compound	space group	case	method	remark	result	observed
AsPbSbZn	Cc, no. 9	-	r2SCAN+rVV10	-	net moment 0.00 μB/atom	-
O4PbZr	I41/a, no. 88	-	hybrid DFT (HSE06)	-	least vertical distance from the electrons' band to the next, near its edge, in HSE06, up to 5 eV 1.41 eV	-
H5Li2Ni2	P4/mmm, no. 123	-	DFT (r2SCAN)	-	net moment 0.00 μB/atom	-
ZrRh2Cu	P4/mmm	-	DFT (r2SCAN)	-	root-mean-square Fermi velocity 3.90 10⁵ m/s; plasma frequency along a 4.61 eV; plasma frequency along b 4.61 eV; plasma frequency along c 3.75 eV	-
Cu18P18ScSr17	P-3m1, no. 164	(01-11) slab	DFT (r2SCAN)	-	surface energy 0.98 J/m2	-
ClRe3Se4	P-1, no. 2	-	hybrid DFT (HSE06)	-	calculated least direct gap 1.91 eV	-
NiPSe3	C2/m	-	hybrid DFT (HSE06)	-	calculated least direct gap 2.42 eV	optical gap = 1.2 eV
NaORb	P4/nmm, no. 129	-	hybrid DFT (HSE06)	-	calculated band gap 3.81 eV	-
GaInMgTe4	I-4, no. 82	-	the study of doping limits (r2SCAN+rVV10, against HSE06's band edges)	-	n-type doping limit below the conduction-band bottom 0.66 eV; p-type doping limit above the valence-band top 0.74 eV	-
O9S2Zn3	C2/c, no. 15	-	a hybrid's calculation of manganese's light (HSE06 ΔSCF on r2SCAN+U's structure, scaled to measurement)	-	energy of Mn²⁺'s emission 1.645 eV	-
CdLi2S4Si	Pmn21, no. 31	-	DFT (r2SCAN)	-	energy of formation -1.14 eV/atom	-
Cl32GeLi24Mn3	I4/mmm, no. 139	-	r2SCAN+U	-	shear modulus 19 GPa; Young's modulus 48 GPa	-
KDyS2	R-3m	-	r2SCAN+rVV10	-	energy of formation -2.21 eV/atom	-
Ag2SiP2	I-42d	(211) surface	DFT (r2SCAN)	-	surface energy 0.90 J/m2	-
CuF6Pb	P-1, no. 2	-	hybrid DFT (HSE06)	-	calculated least direct gap 2.81 eV	-
C3Sc2Ta2	C2/m, no. 12	(101) slab	DFT (r2SCAN)	-	surface energy 2.00 J/m2	-
Au2BaSe4Si	C2221, no. 20	-	r2SCAN+rVV10	-	density 6.83 g/cm³; energy above competing phases 17 meV/atom; cohesive energy 4.04 eV/atom	-
Ag2O4SiZn	Pc, no. 7	-	DFT (r2SCAN)	-	electronic permittivity by r2SCAN 4.06	-
B2CoFe	Pmc21, no. 26	-	DFT (r2SCAN)	-	energy of formation -0.24 eV/atom	-
ordered ZnSiSb0.5As1.5	C2, no. 5	-	G₀W₀@r2SCAN (with r2SCAN's spin-orbit coupling added)	-	calculated least direct gap by G0W0 with spin-orbit coupling 1.43 eV; calculated excess of the least direct gap over the band gap by G0W0 with spin-orbit coupling 0.00 eV	-
KLuO2	R-3m, no. 166	-	DFT (r2SCAN)	-	elongation of the equilibrium shape 1; flatness of the equilibrium shape 1.05; share of the equilibrium shape on its main form of face 85 %; mean surface energy of the equilibrium shape 0.72 J/m²; sphericity of the equilibrium shape 0.84	-
ordered Bi2Te1.5S1.5	R3m, no. 160	-	r2SCAN+rVV10	-	density 7.20 g/cm³; energy above competing phases 14 meV/atom; cohesive energy 3.05 eV/atom	-
As2SSe2	C2/m, no. 12	Al_i defect	the study of a defect (r2SCAN+rVV10, against HSE06's band edges)	-	defect's formation energy in mid-gap, under the growth that favours it 2.55 eV; interstitial's formation energy in mid-gap, from its element -0.18 eV	-
eta-Hf3N2	R-3m, no. 166	-	r2SCAN+rVV10	-	elongation of the equilibrium shape 1.08; flatness of the equilibrium shape 1; share of the equilibrium shape on its main form of face 85 %; mean surface energy of the equilibrium shape 2.19 J/m²; formation energy of a 5 nm particle -1.414 eV per atom; sphericity of the equilibrium shape 0.85	-
Cu2MgSnTe4	I-42m, no. 121	Ag_i defect	the study of a defect (r2SCAN+rVV10, against HSE06's band edges)	-	defect's formation energy in mid-gap, under the growth that favours it 0.83 eV; interstitial's formation energy in mid-gap, from its element 0.79 eV	-
CoFeZr	Imma, no. 74	-	DFT (r2SCAN)	-	largest atomic moment 2.56 μB; magnetisation 0.75 T; size of the spin polarisation at Fermi level 13 %; lead of parallel spins over the best other order 36 meV per magnetic atom	-
I3NaO8	P-4, no. 81	-	DFT (r2SCAN)	-	net moment 0.00 μB/atom	-
BiLiO3	Pccn, no. 56	-	hybrid DFT (HSE06)	-	calculated band gap 1.70 eV	band gap = 1.63 eV
InMg2O6Ta	R3, no. 146	-	HSE06 (on a learned potential's structures, which DFT didn't relax again where its forces were small, with any size correction from that potential's own relaxations, and in HSE06's lattice)	here with no correction for the supercell's size	migration barrier for interstitial Cu along the easiest path, by HSE06 1.545 eV	-
Hf6Mo11O48Ru	Cm, no. 8	-	r2SCAN+rVV10	-	energy of formation -2.47 eV/atom	-
stannite Cu2SiTe4Zn	I-42m, no. 121	-	r2SCAN+rVV10	-	energy of the cheapest swap of two unlike atoms 0.16 eV	-
BiO4Sc	I41md, no. 109	-	hybrid DFT (HSE06)	-	energy of formation -1.96 eV/atom	-